When ordered AlP$_{0.5}$As$_{0.5}$ (#9) is calculated with GFN1-xTB (tight binding), the average volume per atom is 21.4 A^3/atom. When the lanthanum palladium iridium silicide La$_2$Pd$_3$IrSi$_4$ (#99) is calculated with AM05, the D(E) averaged from about 0.2 eV below to about 0.2 eV above E$_F$ is 0.560 states/eV per atom. When Ba2 O1 S1 (#166) is calculated with DFT (PBEsol) (remark: doubtful), the static ε$_r$ is 38.0. We ran DFT (LDA) on the lead cadmium telluride PbCdTe$_2$ (#166) and found that its average volume per atom is 29.2 A^3/atom. When the hafnium tungsten nitride HfWN$_2$ (#44) is calculated with DFT (PBEsol) (remark: doubtful: it includes the strain energy of another functional's geometry), the formation energy per atom is -1.01 eV per atom. We ran PET-OMat-S (machine-learned potential) on the titanium nickel silicide TiNiSi$_2$ (#123) and found that its second-order elastic constant C$_{44}$ is 60.49 GPa and its Poisson's ratio (Hill) is 0.341. When ordered Ta$_{0.5}$Nb$_{0.5}$N (#12) (at 1.5 GPa) is calculated with DFT (r2SCAN), the average volume per atom is 10.8 A^3/atom. When IrCo$_2$Ni intermetallic (#123) is calculated with DFT (r2SCAN), the net spin moment is 1.38 μB/atom. We ran PBE+D3(BJ) on ordered W$_{0.5}$Mo$_{0.5}$Se$_2$ (#187) and found that its unit cell dimension a is 3.279 Å, its cell parameter along the c axis is 12.76 Å, its mass density is 8.325 g/cc, its mean nearest-neighbor separation is 2.532 Å, its distance from molybdenum to the closest atom in its first coordination shell is 2.528 Å and its distance from Mo to its farthest first-shell neighbor is 2.528 Å. We ran rSCAN on SbGaN2 (P3m1) (remark: doubtful: the gap is so narrow that the bands may be inverted) and found that its electron effective mass m* is 0.76 m0. Measurements on O4 Si1 Zr1 (phase not stated) find a shear modulus of 109 GPa (isotropic average). Measurements on O4 Si1 Zr1 (zircon, I41/amd) find a Young's modulus of 230 GPa (298 K, approximate). We ran r2SCAN+D3(BJ)-ATM on O4 Si1 Zr1 (#65) and found that its G$_{Hill}$ is 134.1 GPa and its VRH Young's modulus is 343.5 GPa. When Ga2 N1 Sb1 (#160) is calculated with DFT (PBE), the average volume per atom is 19.8 A^3/atom. We ran PBE0@PBE on ordered In$_{0.5}$Ga$_{0.5}$AlSe$_3$ (#6) and found that its calculated minimum direct energy gap is 2.443 eV. We ran DFT (LDA) on PtSTe (P-6m2) (remark: doubtful: it includes the strain energy of another functional's geometry) and found that its formation energy per atom is -0.04 eV per atom. In experiments on H1 I1 Sr1 (P4/nmm), the volume is 26.91 Å³/atom (diffraction). When H1 I1 Sr1 (#129) is calculated with PBE+D3(BJ), the average volume per atom is 25.2 A^3/atom. When ordered In$_{0.5}$Al$_{0.5}$N (#156) is calculated with MACE-MPA-0 (machine-learned potential), the formation energy per atom is -0.61 eV per atom.